DFT results

Ti2CN (space group P4/mmm), (110) surface, 8.5 Å film; DFT-LDA; work function 3.73 eV
delafossite PdCoO2 (space group R-3m), (10-10) surface, 4.1 Å film; PW91; work function 5.72 eV [expt.: PdCoO2 (R-3m): work function = 7.8 eV (single crystal, (0001) face, scanning tunnelling microscopy)]